Calculated properties

Within r2SCAN, orthorhombic RuB2 (+1% biaxial strain in the (010) plane) is found to have an average volume per atom of 9 Å^3/atom. As measured, unstrained RuB2 (Pmmn) has a volume of 8.97 Å³/atom (diffraction).

Within N12, B4NP2As (Cm) is found to have an average volume per atom of 10 Å^3/atom.

Ti2Ru4NiAl3 (P4mm) was studied in r²SCAN+rVV10, where its average volume per atom equals 13 Å^3/atom.

CaC2-II (C2/c) was studied in PBEsol, where its average volume per atom equals 16 Å^3/atom. When CaC2 (P-1) is measured, the volume is 16.32 Å³/atom (diffraction).

Within sX-LDA, La3AlO (Pm-3m) is found to have an average volume per atom of 25 Å^3/atom.

MgZnGe2O6 (R3) was studied in rigid-ion Morse (force field), where its average volume per atom equals 10 Å^3/atom.

RuSn (Pm-3m) was studied in PET-OMAD-S (machine-learned potential), where its average volume per atom equals 16 Å^3/atom.

Bi2O2S (Pnnm) was studied in r²SCAN+D3(BJ)-ATM, where its average volume per atom equals 18 Å^3/atom.

Mo2IrNi (I4/mmm) was studied in optPBE-vdW, where its average volume per atom equals 14 Å^3/atom.

Within LDA, BaO (P6_3/mmc) is found to have an average volume per atom of 24 Å^3/atom.

Rb2ZnCdOSe2 (Cm) was studied in SevenNet-l3i5 (machine-learned potential), where its average volume per atom equals 27 Å^3/atom.

ZrNiSi2 (P4mm) was studied in PET-OMat-S (machine-learned potential), where its average volume per atom equals 15 Å^3/atom.

Mg2GeO4 (Imma) (+1% uniaxial strain along [001]) was studied in r²SCAN+D3(BJ), where its average volume per atom equals 10 Å^3/atom. In experiments on unstrained Mg2GeO4 (Fd-3m), the volume is 10.01 Å³/atom (diffraction).

Sc3Co6AlIn2 (C2/m) was studied in r²SCAN+rVV10, where its average volume per atom equals 14 Å^3/atom.

Within B1WC, KGaSe3 (Cmc21) is found to have an average volume per atom of 27 Å^3/atom.

W2SiP (P4mm) was studied in HSE12s, where its average volume per atom equals 14 Å^3/atom.